Computed values

CsSc2PaS4 in #166 | r2SCAN | bulk modulus K: 75 GPa
TiCd3 in #194 | r2SCAN | bulk modulus K: 72 GPa
CsLaTi2O6 in P4/mmm | r2SCAN | bulk modulus K: 78 GPa
ScIn3O6 in #206 | r2SCAN | bulk modulus K: 170 GPa
Y4C3 in #220 | r2SCAN | bulk modulus K: 81 GPa
AgTeO3 in #148 | r2SCAN | bulk modulus K: 158 GPa
Fe2Te in #193 | r2SCAN | bulk modulus K: 52 GPa
NaCuS2 in #12 | r2SCAN | bulk modulus K: 38 GPa
disodium disulfate in #2 | r2SCAN | bulk modulus K: 32 GPa
ordered NiGe0.5Si0.5 in #11 | PBEsol | bulk modulus K: 168 GPa
AgAl3As2S2 in #115 | r2SCAN | bulk modulus K: 72 GPa
CaRhPd6 in #194 | r2SCAN | bulk modulus K: 152 GPa
PtN2 in Pa-3 | r²SCAN+rVV10 | bulk modulus K: 332 GPa; vs lab value: bulk modulus = 372 GPa (X-ray equation of state)
TiBe2C2 in P-3m1 | r2SCAN | bulk modulus K: 233 GPa
Co3Ni4Ga5 in #25 | r2SCAN | bulk modulus K: 175 GPa
HfTaBC in #63 | r2SCAN | bulk modulus K: 267 GPa